Calculated properties

formula & space group & system & theory & remark & result & experiment \\
\hline
Ti2NiP & P21/m & (100) surface, 9.1 Å film & N12 & - & calculated energy band gap 0.00 eV & - \\
Pb₈Sn₂S₅Se₅ & P1̄, No. 2 & In-on-Sn substitution (In_Sn), substituted fraction x = 1/4 & DFT-PBEsol & - & unit-cell parameter a 4.212 Å; length of lattice vector b 7.272 Å; c lattice constant 17.42 Å; doped-site bond distance d_avg, averaged over the 6 nearest neighbours 2.817 Å; relative change in mean atomic volume -0.198 % & - \\
germanium dioxide (GeO₂) & I4̄, No. 82 & - & DD-r2SCANH & - & calculated width of the largest electronic gap close to E_F 8.378 eV; calculated E_gap (HOMO-LUMO) 8.378 eV & GeO2 (rutile, P42/mnm): band gap = 4.68 eV (10 K, optical absorption) \\
Ba₂Zn₃Ga₄Sn & P4̄m2, No. 115 & neutral missing Ga atom (v_Ga) (site 1 of 3), supercell size: 30 atoms & r2SCAN+SOC & - & electronic DOS in a window of about ±0.4 eV centered on the Fermi energy 0.342 states/eV per atom & - \\
La3CoAl3Sn2 & P-62m & (10-10) surface, 19.2 Å film & hybrid DFT (HSE06) & doubtful: it includes the strain energy of another functional's geometry & surface energy γ 0.92 J/m2 & - \\
Ba₂SbSnP & P2₁/m, No. 11 & - & HSEsol & - & calculated smallest direct gap 0.843 eV & - \\
manganese aluminum (MnAl) & P4/mmm, No. 123 & Ga-on-Al substitution (Ga_Al), with 25% gallium & MGGAC & - & electronic DOS in a window of about ±0.4 eV centered on the Fermi energy 0.527 states/eV per atom; spin polarisation in the vicinity of the Fermi level -38.82 %; total spin moment m_s of the cell 10.7 Bohr magnetons; maximum spin magnetic moment on a single atom 2.823 Bohr magnetons & - \\
LuCuAl & P31m, No. 157 & neutral Al-on-Lu antisite (Al_Lu), relative to the pure elements, supercell of 27 atoms & DFT-PBEsol & - & formation energy 1.11 eV & - \\
V₆Au & - & (101̄0)-cut slab, parent-cubic {541} orientation, thickness of about 10 Å, with replacement of the outermost vanadium by niobium & hybrid DFT (HSE06) & - & calculated energy band gap 0.00 eV & - \\
K2TiRuO6 & Fm-3m & neutral B interstitial, 40-atom cell, from the pure elements & DFT (r2SCAN) & doubtful & formation energy -3.41 eV & - \\
Ga₂S₂Te & I4₁md, No. 109 & Bi-on-Te substitution (Bi_Te), substituted fraction x = 1/8 & DFT (r2SCAN) & - & total spin moment m_s of the cell 1 Bohr magnetons; maximum spin magnetic moment on a single atom 0.364 Bohr magnetons & - \\
TiCoNiZn & F-43m & (110) surface, 6.1 Å film & r2SCAN+rVV10 & - & surface energy γ 2.41 J/m2 & - \\